First-principles data

crystal, symmetry, case, functional, remark, result, measured
orthorhombic PtSi, Pnma, -, AM05, doubtful: it includes the strain energy of another functional's geometry, formation energy from the elements -0.7 eV per atom, "formation enthalpy -120 kJ/mol, or -0.62 eV/atom (298.15 K)"
ordered Hf0.5Zr0.5O2, P-4m2, at a pressure of 12 GPa, PET-OMat-S (machine-learned potential), -, lowest zone-center optical phonon frequency (negative if imaginary) 126.6 1/cm, -
ordered GeZr0.5Ti0.5O3, R3m, +2.4% strain applied along the [0001] axis, HSE06 hybrid DFT, -, computed band gap 3.5 eV, -
CrNi4, I4/m, -, DFT (PBEsol), -, V/N 10 Å^3/atom, -
Ga7P4As2Sb, R3m, -, PET-OMAD-S+D3(BJ) (machine-learned potential), -, bulk elastic modulus 74 GPa, -
PtHgIn, P3m1, P3m1 order with 67% unlike pairs, r2SCAN meta-GGA, -, a 4.589 Å; unit-cell edge length c 10.96 Å; density 12.72 g/cc; average distance from each atom to its closest neighbor 2.766 Å, -
Si2CGe, P3m1, ε_biax = -0.5% in the (0001) plane, GFN1-xTB (tight binding), -, average DOS within approximately ±0.4 eV of the Fermi level 0.125 states/eV per atom, -
MoSSe, Cm, ε_biax = +1% in the (100) plane, PBE+D3(BJ), -, longest S bond length in the first coordination shell 2.419 Å; strain component in the direction normal to (100) -0.376 %, -
corundum-type Mg4Ta2O9, -, ε_biax = -2.4% in the (11-20) plane, r2SCAN meta-GGA, -, "direction-averaged hole mass m_h (harmonic mean) 1.256 m_e; energy relative to the unstrained structure 13.05 meV atom⁻¹; average in-plane normal stress (+ tensile, − compressive) -8.114 GPa", -
ordered Ga0.25Al0.75N, P3m1, ε_biax = +1.5% in the (0001) plane, DFT (PBEsol), -, ε_s 9, -
InCrCN, P4/mmm, -, DFT (PBE), -, total magnetic moment per atom 0.6 μ_B/atom, -
ordered AlSe0.5S0.5, P21/m, -, PBE+D3(BJ), -, "density 2.965 g/cc; average distance from each atom to its closest neighbor 2.394 Å; a 5.193 Å; b-axis length 3.665 Å; unit-cell edge length c 9.941 Å; ∠(a, c) of the conventional cell 102.4 degrees", -
KO3Br, R3m, "ε_biax = -3% in the (0001) plane, all other strains zero", DFT (PBE), without LO-TO splitting, highest-frequency Γ mode without LO–TO splitting 762 1/cm, -
WTiSe2Te2, P-6m2, ε_biax = +1.5% in the (0001) plane, rev-vdW-DF2, -, "energy relative to the unstrained structure 4.775 meV atom⁻¹; average in-plane normal stress (+ tensile, − compressive) 2.154 GPa", -
ordered In0.75Al0.25N, Cm, -, DFT-LDA, -, V/N 14 Å^3/atom, -
BeCdO2, P3m1, -, AM05, -, formation energy from the elements -1.6 eV per atom, -